C₃H₆N₈O in P2₁/c, external pressure of 4 GPa; r2SCAN+D3(BJ); lattice parameter along the a axis: 7.876 Å; lattice constant b: 6.986 Å; lattice parameter c: 11.35 Å; mass per unit volume: 1.945 g/cm^3; mean nearest-neighbour (NN) spacing: 1.189 Å; shortest N–neighbor distance in the first coordination shell: 1.018 Å [measured: C3H6N8O (P21/c): a = 8.538 Å (single crystal, 115.75 K, single-crystal X-ray diffraction, on the paper's own axes)]
Mg₃Zn₃S₄Se₂ in P3m1, -2% uniaxial deformation along [11̄00]; HSE06; lattice parameter along the a axis: 3.934 Å; lattice parameter c: 19.62 Å; mass per unit volume: 3.457 g/cm^3; mean nearest-neighbour (NN) spacing: 2.398 Å; shortest S–neighbor distance in the first coordination shell: 2.344 Å; maximum first-shell bond length around sulfur: 2.457 Å
PtV₂S₆ in C2/m; r2SCAN+D3(BJ); lattice parameter along the a axis: 11.69 Å; lattice constant b: 3.068 Å; lattice parameter c: 9.625 Å; mass per unit volume: 5.199 g/cm^3; mean nearest-neighbour (NN) spacing: 2.342 Å; conventional-cell β: 115.1 degrees
W4Te7S in Pm, -1.5% biaxial strain in the (001) plane; r2SCAN+D3(BJ); lattice parameter along the a axis: 6.073 Å; lattice constant b: 3.402 Å; lattice parameter c: 14.36 Å; mass per unit volume: 9.302 g/cm^3; mean nearest-neighbour (NN) spacing: 2.678 Å; shortest W–neighbor distance in the first coordination shell: 2.501 Å